Simulation summary

M06-SX gives GaBSi4P2 (I-4) a harmonic mean of the directional hole effective masses of 0.225 m0.

r²SCAN+SOC predicts that tetragonal intermetallic NbRh (P4/mmm, tetragonal) has a density of states within about 0.4 eV of the Fermi energy of 0.814 states/eV per atom.

rev-vdW-DF2 gives a free-standing 2D crystal of rhombohedral InSbGeTe4 (R3m, rhombohedral) (2-layer slab) (remark: doubtful) an IP of 5.43 eV.

PBEsol predicts that a Ge substitutional on Mo (GeMo) in monoclinic BaMoO4 (barium molybdenum oxide) (C2/c, monoclinic) (substitution level 1/4) has a reflectance (589 nm) of 10.82 %, a refractive index at 589 nm of 1.980, an optical extinction coefficient at a wavelength of 589 nm of 0.028, a refractive index at 193 nm of 2.276 and an optical extinction coefficient at a wavelength of 193 nm of 0.695.

optPBE-vdW predicts that a neutral vacancy on the N sublattice (VN) (site 2 of 2) in monoclinic ScTi5N6 (scandium titanium nitride) (C2/m, monoclinic) (supercell of 36 atoms) has a density of states within about 0.4 eV of the Fermi energy of 0.403 states/eV per atom.

HISS predicts that tetragonal Be2SnGeAs4 (I-4, tetragonal) has a calculated largest E_g near the Fermi energy of 1.639 eV and a calculated occupied-unoccupied gap of 1.639 eV.

r²SCAN+D3(BJ)+SOC predicts that the (100) surface of HfTi4C5 (I4/m) (10.3 Å film) has a calculated band-gap energy of 0.00 eV.

r²SCAN+D3(BJ) gives a free-standing 2D crystal of monoclinic Mo2SSe2Te (Cm, monoclinic) (3-layer slab) a harmonic mean of the directional hole effective masses of 1.039 m0.

HSE06 predicts that a Br substitutional on S (BrS) in a sheet of TaS2 (tantalum sulfide) (substitution level 1/24) (remark: doubtful) has a ΔE_sub of -0.59 eV.

r2SCAN gives tetragonal intermetallic NbNi2 (I4/mmm, tetragonal) a density of states within about 0.2 eV of the Fermi energy of 0.494 states/eV per atom and a mean carrier speed at the Fermi energy of 3.851 10⁵ m/s.

PBEsol predicts that orthorhombic Sc2InAl2N5 (scandium indium aluminum nitride) (Imm2, orthorhombic) has an average volume per atom of 10.4 A^3/atom.

PBEsol gives a Sn substitutional on Sc (SnSc) in thortveitite-type Sc2Ge2O7 (substitution level 1/6) a ΔE_sub of 6.22 eV.

PBEsol gives a (11-20) slab of rhombohedral IrNiSi4 (iridium nickel silicide) (R-3m, rhombohedral) (slab thickness = 7.8 Å) a work function φ of 5.06 eV.

LDA gives a (101) slab of tetragonal intermetallic AgSn4 (P4/nbm, tetragonal) (slab thickness = 6.6 Å) (remark: doubtful: it includes the strain energy of another functional's geometry) a surface energy per unit area of 0.60 J/m2.

HISS predicts that rhombohedral intermetallic SrCaNiZn (R3m, rhombohedral) has a calculated band-gap energy of 0.00 eV.

PBEsol predicts that a neutral vacancy on the Si sublattice (VSi) (site 2 of 3) in trigonal Ta4MoSi3C8 (P3m1, trigonal) (supercell of 48 atoms) has a density of states within about 0.4 eV of the Fermi energy of 0.384 states/eV per atom.

HSE06 gives the (101) surface of Zr4IrPt (P4/mcc) (4.2 Å film) a work function φ of 3.51 eV.

optPBE-vdW gives a Sb substitutional on Ge (SbGe) (next to 6 Hf and 3 Pd) in trigonal HfPdGe (hafnium palladium germanide) (P31m, trigonal) (substitution level 1/9) a density of states within about 0.4 eV of the Fermi energy of 0.362 states/eV per atom.

vdW-DF3-opt2 predicts that a neutral vacancy on the Ni sublattice (VNi) (next to 2 Ni and 6 Sn) in rhombohedral intermetallic Ni3Sn4 (R-3m, rhombohedral) (supercell of 28 atoms) has a density of states within about 0.4 eV of the Fermi energy of 0.426 states/eV per atom.

PBEsol gives the (110) surface of Au3Ag2Sn2 (C2/m) (7.6 Å film) (remark: doubtful: the cells may differ in a second way, such as a distortion that only some of them made, so their differences needn't come from the stated change) a surface energy per unit area of 0.65 J/m2.

HSE06 gives a neutral S-on-As antisite in Mo2AsS2 (P-1) (30-atom cell) a density of states within about 0.4 eV of the Fermi energy of 0.193 states/eV per atom.

TM predicts that a neutral Mg-on-Au antisite (next to 6 Au and 8 Mg) in Mg4Au3Ge (P4/mmm) (32-atom cell) has a density of states within about 0.4 eV of the Fermi energy of 0.287 states/eV per atom.

r2SCAN predicts that a Sc substitutional on Ti (ScTi) in monoclinic intermetallic TiAl3 (C2/m, monoclinic) (substitution level 1/9) has a density of states within about 0.4 eV of the Fermi energy of 0.502 states/eV per atom.

Experiment gives undoped Li2O (Fm-3m) an optical gap of 6.6 eV (optical absorption). AM05 gives Ir substituting for Li (4-fold site) in Li2O (Pnma) (1 in 32) (remark: doubtful) a calculated largest E_g near the Fermi energy of 2.238 eV.